## rhombohedral ordered ZnS₀.₅Te₀.₅ [R3m, #160]
RPBE results
harmonic mean of the directional hole effective masses: 0.212 m₀
Hill shear modulus: 22.78 GPa
VRH-averaged elastic modulus E: 59.23 GPa
elastic stiffness coefficient c11: 82.81 GPa
elastic stiffness coefficient c12: 32.46 GPa

## tetragonal ordered Rb₀.₅K₀.₅MgF₃ [P4/mmm, #123]
DFT (PBEsol) results
remark: doubtful
harmonic mean of the directional hole effective masses: 2.475 m₀

## rhombohedral MgZn₂O₃ [R3, #146], biaxial ε∥ = +0.8%, (0001) plane
DFT (PBEsol) results
harmonic mean of the directional hole effective masses: 0.691 m₀
strain-induced change in total energy: 0.849 meV atom⁻¹
mean in-plane stress (negative in compression): 1.580 GPa

## cubic RbO₄I [F-43m, #216]
DFT (PBE) results
remark: doubtful
harmonic mean of the directional hole effective masses: 2.926 m₀

## tetragonal KLaTi₂O₆ [P4/mmm, #123], under biaxial strain of +3% in the (100) plane, other dimensions fixed
DFT-LDA results
remark: doubtful
harmonic mean of the directional hole effective masses: 1.181 m₀

## hexagonal ordered AgIn₀.₅Ga₀.₅O₂ [P-6m2, #187]
LDA+U results
remark: doubtful: the gap is so narrow that the bands may be inverted
harmonic mean of the directional hole effective masses: 1.508 m₀

## HfZrO4 [P21], -3.6% biaxial strain in the (001) plane, other dimensions held
DFT (PBEsol) results
remark: doubtful
harmonic mean of the directional hole effective masses: 2.381 m₀
strain-induced change in total energy: 54.71 meV atom⁻¹

## Mn2SeSO8 [Amm2], +2% biaxial strain in the (001) plane
DFT (PBE) results
harmonic mean of the directional hole effective masses: 1.162 m₀
maximum local spin moment: 4.511 Bohr magnetons
strain-induced change in total energy: 3.017 meV atom⁻¹
mean in-plane stress (negative in compression): 2.038 GPa

## half-Heusler TiNiGe [F-43m]
DFT (PBEsol) results
harmonic mean of the directional hole effective masses: 0.871 m₀
Hill shear modulus: 90.40 GPa
VRH-averaged elastic modulus E: 228.2 GPa
elastic stiffness coefficient c11: 263.9 GPa
elastic stiffness coefficient c12: 108.2 GPa

## Ga4Te2SeS [P3m1]
PBE+D3(BJ) results
harmonic mean of the directional hole effective masses: 0.285 m₀

## monoclinic TaNb₂VO₁₀ [Pm, #6], pressurized to 8 GPa
DFT (PBEsol) results
harmonic mean of the directional hole effective masses: 2.331 m₀

## Cs2Al2SO3 [R-3m]
DFT-LDA results
harmonic mean of the directional hole effective masses: 1.843 m₀

## Suzuki phase Li₆MgF₈
PBEsol+D3 results
remark: doubtful
harmonic mean of the directional hole effective masses: 3.422 m₀

## marshite (cuprous iodide), biaxial ε∥ = +2%, (111) plane
rSCAN results
harmonic mean of the directional hole effective masses: 0.657 m₀
experiment: unstrained CuI (F-43m): hole mass = 1.4 m_e (from emission band temperature shift, exciton-electron collision emission)

## monoclinic ordered Sc₀.₈₇₅In₀.₁₂₅N [C2/m, #12], biaxial ε∥ = +0.5%, (010) plane
DFT (PBEsol) results
harmonic mean of the directional hole effective masses: 0.362 m₀

## ferroelectric LiNbO3 [R3c], -0.75% biaxial strain in the (0001) plane
DFT (PBE) results
harmonic mean of the directional hole effective masses: 1.952 m₀
strain-induced change in total energy: 0.939 meV atom⁻¹
mean in-plane stress (negative in compression): -1.639 GPa

## orthorhombic Cs₂PbSnI₆ [Pmc2₁, #26]
DFT-LDA results
remark: doubtful: the k-points may have missed a band edge, or a crossing of bands
harmonic mean of the directional hole effective masses: 0.756 m₀

## rhombohedral ordered Sr₀.₅Ca₀.₅O [R-3m, #166], -2.4% strain applied along the [0001] axis
r2SCAN meta-GGA results
harmonic mean of the directional hole effective masses: 0.888 m₀
strain-induced change in total energy: 4.509 meV atom⁻¹
σ (uniaxial, tension positive): -3.818 GPa

## rhombohedral ordered Ga₀.₅Al₀.₅P₀.₅Sb₀.₅ [R3m, #160]
DFT (PBE) results
harmonic mean of the directional hole effective masses: 0.137 m₀

## alpha-aluminum trifluoride [R-3c, #167]
DFT (PBEsol) results
remark: doubtful: two programs disagree under PBEsol
harmonic mean of the directional hole effective masses: 4.810 m₀

## rock-salt NaBr [Fm-3m]
r2SCAN meta-GGA results
harmonic mean of the directional hole effective masses: 1.040 m₀
melting temperature Tm: 962.9 K
experiment: melting point = 1028 K

## monoclinic Cu₂PbO₂ [C2/c, #15]
PBE+rVV10L results
remark: doubtful
harmonic mean of the directional hole effective masses: 1.483 m₀

## hexagonal ordered InGa₀.₅Al₀.₅S₃ [P-6m2, #187]
DFT (PBEsol) results
harmonic mean of the directional hole effective masses: 0.801 m₀
Hill shear modulus: 30.07 GPa
VRH-averaged elastic modulus E: 80.48 GPa
elastic stiffness coefficient c11: 117.0 GPa
elastic stiffness coefficient c12: 82.75 GPa

## trigonal Sc₂NAs [P3m1, #156]
r2SCAN meta-GGA results
harmonic mean of the directional hole effective masses: 4.726 m₀